Formula; Symmetry; Case; Theory; Remark; Result; lab value
V5Al2C3; #166; -; DFT-r2SCAN; -; density of states within about 0.2 eV of the Fermi energy 0.501 states/eV per atom; -
GeH3Cl (monochlorogermane); #36; at 4 gigapascals; MACE-MPA-0+D3(BJ) (machine-learned potential); -; atomic volume 13.7 Å^3/atom; -
Li2Sn2Te3; #14; -; optB88-vdW; -; calculated bandgap energy 0.00 eV; -
CH4N2Te; #18; -; TASK; doubtful; harmonic mean of the directional hole effective masses 1.093 m₀; -
W2Mo2CrC5; #38; -; PET-OMat-S (machine-learned potential); without LO-TO splitting; top zone-centre optical mode 666 1/cm; -
Ba2Ca2AsBiS; #107; -; DFT (LDA); -; calculated smallest direct gap 0.427 eV; -
La2S2HF; #187; lattice fixed to that of La2Se2HF; rSCAN; -; CBM effective mass 0.57 m₀; -
Tl4AsP3S8Se8; #5; -; DFT-r2SCAN; -; atomic volume 28.0 Å^3/atom; -
Pt2Al3; #164; -; RPA@r2SCAN; doubtful: it includes the strain energy of another functional's geometry; formation energy from the elements -1.03 eV per atom; formation enthalpy = -475 kJ/mol (quoted from the de Boer and Pretorius compilations)
4H-germanium; -; [11-20]–[1-100] shear strain: +4.5%; DFT-HSE06; -; calculated bandgap energy 0.30 eV; -
PbZrN2; #166; -; DFT-r2SCAN; -; "density ρ 9.133 g/cm³; average nearest-neighbor distance 2.367 Å; lattice parameter a 3.362 Å; c-axis lattice parameter 18.19 Å; mean Pb-site bond distance (CN = 6) 2.708 Å"; -
Co4Pt6Ni2CuAu3; #1; -; DFT-HSE06; -; "density of states within about 0.4 eV of the Fermi energy 0.301 states/eV per atom; spin polarization near the Fermi level -18.58 %; maximum local spin moment 2.284 μ_B"; -